## Sr3TaO6 (space group P21/c)
r2SCAN+rVV10 results
compression modulus: 110 GPa

## VMn2B4 (space group Immm)
r2SCAN meta-GGA results
compression modulus: 256 GPa

## Mg3CoCr8F48 (space group P-1)
r2SCAN+U+rVV10 results
compression modulus: 27 GPa

## SrPd3Al2 (space group P6/mmm)
r2SCAN meta-GGA results
compression modulus: 108 GPa

## Na2TeO4 (space group Pbcn)
r2SCAN+rVV10 results
compression modulus: 76 GPa

## Ir2BeSi (space group Fm-3m)
r2SCAN meta-GGA results
compression modulus: 296 GPa

## Mg2CdTe3 (space group Cc)
r2SCAN meta-GGA results
compression modulus: 39 GPa

## Lu2CoAl4Ge2 (space group I4/mmm)
r2SCAN meta-GGA results
compression modulus: 103 GPa

## Sr4MnTi3O12 (space group Im-3m)
r2SCAN meta-GGA results
compression modulus: 190 GPa

## λ-MnO2
r2SCAN+U results
compression modulus: 112 GPa
lab value: MnO2 (pyrolusite, P42/mnm): bulk modulus = 260 GPa (isothermal)

## Ti3N (space group R-3c)
r2SCAN+rVV10 results
compression modulus: 170 GPa

## Pr2Mn3Cu9As7 (space group P-6)
r2SCAN meta-GGA results
compression modulus: 103 GPa

## Ho2O2Se (space group P-3m1)
r2SCAN+rVV10 results
compression modulus: 129 GPa

## BiMgO3 (space group R3)
r2SCAN meta-GGA results
compression modulus: 123 GPa

## CuRhS4 (space group P21/c)
r2SCAN meta-GGA results
compression modulus: 112 GPa

## Li2HfTeO6 (space group R3)
r2SCAN+rVV10 results
compression modulus: 142 GPa

## HfNb8B12 (space group Immm)
r2SCAN meta-GGA results
compression modulus: 278 GPa

## Y4Rh7As6 (space group Im-3m)
r2SCAN meta-GGA results
compression modulus: 148 GPa

## Lu2ScNi9 (space group R3m)
r2SCAN meta-GGA results
compression modulus: 161 GPa

## HfGeAs (space group P4/nmm)
r2SCAN meta-GGA results
compression modulus: 122 GPa

## In15Ge16ReTe48 (space group C2)
r2SCAN+rVV10 results
compression modulus: 27 GPa

## Lu7Y8CuO16(O2)8 (space group P1)
r2SCAN meta-GGA results
compression modulus: 149 GPa

## SrRh4Ge6 (space group I-42m)
r2SCAN meta-GGA results
compression modulus: 133 GPa

## Ta3W4 (space group I4/mmm)
r2SCAN meta-GGA results
compression modulus: 265 GPa

## LaZrRh (space group I4/mmm)
r2SCAN+rVV10 results
compression modulus: 89 GPa

## Rb4CdP2 (space group R-3m)
r2SCAN+rVV10 results
compression modulus: 17 GPa

## Pt2AlTe6 (space group P-31m)
r2SCAN+D4 results
compression modulus: 34 GPa

## Cu24CoSn4W3S32 (space group I-42m)
r2SCAN meta-GGA results
compression modulus: 79 GPa

## NbO(AsO4) (space group P4/nmm)
r2SCAN meta-GGA results
compression modulus: 101 GPa

## NiZnGa4 (space group I4/mcm)
r2SCAN meta-GGA results
compression modulus: 97 GPa

## InAsSe (space group Pm)
r2SCAN+rVV10 results
compression modulus: 23 GPa

## Sr2SnO4 (space group Pbam)
r2SCAN+rVV10 results
compression modulus: 120 GPa
lab value: Sr2SnO4 (I4/mmm): bulk modulus = 122 GPa (powder, synchrotron XRD in a diamond anvil cell)